Simulation summary

| Formula | Space group | System | lab value | Method | Volume [Å³/atom] |
|---|---|---|---|---|---|
| ZrSnO4 | P2/c | - | - | PBEsol | 12.2 |
| ullmannite-type IrSbSe | P213 | - | - | r2SCAN+rVV10 | 19.9 |
| Tl2CeCu2Se4 | C2/m | - | - | HSE06 | 25.5 |
| PrY3Zn2 | P4/mmm | - | - | r2SCAN | 26.7 |
| Ti4ZnBi2 | I4/mcm | - | - | r2SCAN | 20.2 |
| Cu2CdSnTeSe3 | Cm | - | - | r2SCAN | 25.9 |
| AcHg2 | P6/mmm | - | - | r2SCAN | 29.2 |
| SbTe2Se6 | P-31m | - | - | r2SCAN+rVV10 | 27.1 |
| LaAsO3 | P21/m | - | - | r2SCAN | 14.2 |
| Ag3Mg2SbO6 | R-3c | - | - | r2SCAN | 12.9 |
| indium β-alumina (InAl11O17) | - | - | - | HSE06 | 10.7 |
| LaIrSn | P-62m | - | - | r2SCAN | 23.1 |
| CaNiIn4 | Cmcm | - | volume = 22.13 Å³/atom (diffraction) | r2SCAN | 22.4 |
| Y2Ni12P7 | P-6 | - | - | r2SCAN | 12.2 |
| BaRhPb | C2/m | - | - | r2SCAN+rVV10 | 28.4 |
| Nb2Cr2C3 | R-3m | no spin | - | r2SCAN | 10.8 |
| MgZn2Se3 | Cmc21 | - | - | HSE06 | 24.2 |
| SrPrCuGaO5 | Cc | - | - | r2SCAN | 13.5 |
| RbPO3 | P21/c | - | volume = 16.50 Å³/atom (diffraction) | r2SCAN+rVV10 | 16.1 |
| ThOTe | P4/nmm | - | volume = 21.47 Å³/atom (diffraction) | r2SCAN | 24.4 |
| Th3C2O | Immm | - | - | r2SCAN+rVV10 | 18.2 |
| CaCu2Sn2 | C2/m | - | - | r2SCAN+rVV10 | 20.8 |
| Sc2ZrTe4 | C2/m | - | - | r2SCAN+rVV10 | 28.3 |
| Li3ScAs2 | P-3m1 | - | - | r2SCAN | 16.0 |
| SrNi2(AsO4)2 | I41cd | - | - | r2SCAN+U | 11.7 |
| Ti3NbO8 | P2/m | - | - | r2SCAN | 10.8 |
| Na3AlP2 | Ibam | - | volume = 22.63 Å³/atom (diffraction) | r2SCAN | 22.3 |
| orthorhombic perovskite PrRuO3 | - | - | - | r2SCAN | 12.4 |
| NaCd2InS4 | Pmn21 | - | - | HSE06 | 26.2 |
| BaAs2P | C2/m | - | - | r2SCAN+rVV10 | 26.7 |
| Zn3BeO4 | I-42m | - | - | r2SCAN | 10.3 |
| Ni5Zn2Ge | I4/mmm | - | - | r2SCAN | 11.3 |